| crystal | space group | theory | remark | result | experiment |
|---|---|---|---|---|---|
| C7H11NOS | P-1 | r²SCAN+rVV10 | - | absolute value of the nuclear quadrupole coupling constant of nitrogen 3.25 MHz; maximum nitrogen nuclear quadrupole resonance (NQR) frequency 2.75 MHz; Vzz(S) -25.1 ×10²¹ V/m²; quadrupole asymmetry parameter for sulfur 0.57; absolute value of the nuclear quadrupole coupling constant of sulfur 42.1 MHz; maximum sulfur nuclear quadrupole resonance (NQR) frequency 22.2 MHz | - |
| tetragonal intermetallic Ti2FeAl | P4/mmm, No. 123 | r2SCAN | - | volume-normalised absorption cross-section of a small spherical particle in water over 400–700 nm 11 μm²/μm³; volume-normalised absorption cross-section of a small spherical particle in water over 700–1350 nm 4.9 μm²/μm³ | - |
| trigonal barium indium osmium oxide (BaInOsO6) | P312, No. 149 | r2SCAN | - | ΔHf -1.75 eV/atom | - |
| tetragonal barium ruthenium oxide (Ba3Ru2O7) | I4/mmm, No. 139 | r2SCAN | - | average ruthenium spin moment with its induced spin polarisation included 2.07 μB | - |
| rhombohedral tin phosphide (Sn3P4) | R-3m, No. 166 | r²SCAN+rVV10 | - | atomic volume 23.9 Å^3/atom | - |
| tetragonal Tl2AsCl5 | I4mm, No. 107 | r²SCAN+SOC | - | valence-band spin splitting Δv 0.00 meV; spin-orbit-induced spin splitting in the conduction band 1 meV; spin-splitting coefficient αCB 0.10 eV Å | - |
| hexagonal intermetallic SrCu4Al6 | P-6m2, No. 187 | r2SCAN | - | unscreened Drude plasma frequency ħω_p 4.68 eV; minimum unscreened ħω_p over polarizations 3.99 eV; first (lowest) plasmon energy 14.45 eV; localised surface plasmon Q factor (−ε1/ε2) for 633 nm light 0.36; opaque-surface solar absorptance α_sol 32 %; VLT (10 nm film) 17 % | - |
| monoclinic intermetallic Hf2Cu2Ga3 | C2/m, No. 12 | r2SCAN | - | mean imaginary part of the interband dielectric function from 800 to 2500 nm 30 | - |
| monoclinic silver magnesium manganese oxide (Ag2MgMnO4) | P2/m, No. 10 | r²SCAN+U | - | shear modulus of elasticity 47.7 GPa; E 129 GPa; Poisson coefficient 0.35; density 6.29 g/cm^3; inverse volume compressibility 136 GPa; elastic anisotropy index Aᵁ 6.4 | - |
| cubic intermetallic TiTaMoCo | F-43m, No. 216 | r2SCAN | - | perceptual lightness L* 81; CIELAB a* -2; b* -3; C* value in CIELAB color space 3 | - |
| BaMgSn | Pnma | r2SCAN | - | mean Bader basin volume V_Bader of Ba 30.6 Å^3; mean Bader basin volume V_Bader of Mg 10.4 Å^3; mean Bader basin volume V_Bader of Sn 56.5 Å^3 | - |
| monoclinic thallium cerium magnesium selenide (Tl2CeMgSe4) | P2/m, No. 10 | r²SCAN+SOC | - | valence-band spin splitting Δv 0.00 meV; valence-band spin-splitting constant 0.00 eV Å; spin-orbit-induced spin splitting in the conduction band 0.00 meV; spin-splitting coefficient αCB 0.00 eV Å | - |
| monoclinic cesium promethium uranium selenide (Cs2PmUSe4) | P2/m, No. 10 | r²SCAN+rVV10 | 4f levels left out | calculated band gap with SOC 0.00 eV | - |
| monoclinic intermetallic Fe2Co3Pt4 | C2/m, No. 12 | r2SCAN | - | PDOS(EF) of iron 3d orbitals per eV per atom of Fe 0.55; PDOS(EF) of cobalt 3d orbitals per eV per atom of Co 0.66; PDOS(EF) of platinum 5d orbitals per eV per atom of Pt 0.27 | - |
| tetragonal yttrium palladium germanide (YPd2Ge2) | P4/nmm, No. 129 | r2SCAN | - | electronic DOS at the Fermi energy 0.48 per eV per atom | - |
| triclinic Mg7(HAsO4)4(AsO4)2 | P-1, No. 2 | r2SCAN | - | atomic volume 11.2 Å^3/atom | volume 11.18 Å³/atom (293 K, diffraction) |
| Sc5TiAl6 | Immm | r2SCAN | - | atomic volume 18.6 Å^3/atom | - |
| MgBr6 | P-1 | r²SCAN+rVV10 shifted to the HSE06 gap | - | calculated blueshift of the absorption onset from the bandgap 0.12 eV; direct absorption onset at α = 10 μm⁻¹ 2.92 eV; α_direct at λ = 589 nm 0.00 per μm; theoretical maximum power conversion efficiency of a 0.5 μm thick solar cell from direct absorption 9.4 % | - |
| orthorhombic intermetallic Y2RuIrAl | Imm2, No. 44 | r2SCAN | - | density of states at the Fermi level with spin-orbit coupling 0.47 per eV per atom; SOC-corrected cohesive energy 5.61 eV/atom | - |
| rhombohedral intermetallic Sc2IrAl3 | R-3m, No. 166 | r2SCAN | - | volume-normalised absorption cross-section of a small spherical particle in water over 400–700 nm 21 μm²/μm³; volume-normalised absorption cross-section of a small spherical particle in water over 700–1350 nm 5.6 μm²/μm³ | - |
| monoclinic Tc3Se4I | P21/c, No. 14 | r²SCAN+rVV10 | - | calculated Eg (direct) 1.03 eV; calculated band gap with SOC 0.86 eV | - |
| monoclinic intermetallic Ba6NiIn2 | P21/c, No. 14 | r2SCAN | - | first-neighbor distance r(Ba–Ni) 3.02 Å; first-neighbor distance r(Ba–In) 3.56 Å | - |
| CuIrS2 | P2/m | r2SCAN | - | first-neighbor distance r(Cu–S) 2.16 Å; first-neighbor distance r(Ir–S) 2.37 Å | - |
| Y5Al3 | P63/mcm | r2SCAN | - | electronic DOS at the Fermi energy 1.20 per eV per atom | - |